Computed values

TiBa4SiO8 (F222) was studied in r2SCAN meta-GGA, where its mass density equals 1.73 g/cm3 and its cohesive energy of the solid equals 5.64 eV atom⁻¹. Ti3NiB3 (Cmcm) was studied in r2SCAN meta-GGA, where its formation enthalpy equals -0.8 eV atom⁻¹. SnZr2S6 (P-3m1) was studied in r²SCAN+rVV10, where its calculated minimum direct energy gap equals 1.88 eV. Within r²SCAN+rVV10, MnNbSb2 (P-3m1) is found to have a calculated VBM–CBM gap of 0.0 eV. ScGeTe (P4/nmm) was studied in r2SCAN meta-GGA, where its net spin moment equals 0.0 μ_B/atom. Measurements on MgO2 (Pa-3) find an optical gap of 4.41 eV (nanostructure, UV-Vis absorption). Within HSE06 hybrid DFT, pyrite-type MgO2 is found to have a calculated VBM–CBM gap of 6.3 eV. In the lab, BeSiN2 (wurtzite, P63mc) shows a density of 3.24 g/cm³ (calculated from lattice parameters, X-ray). BeSiN2 (P3m1) was studied in r2SCAN meta-GGA, where its mass density equals 3.22 g/cm3, its energy relative to competing phases equals 176 meV per atom and its cohesive energy of the solid equals 5.73 eV atom⁻¹. Within r2SCAN meta-GGA, YPt2Al2 (P4/nmm) is found to have a formation enthalpy of -1.2 eV atom⁻¹.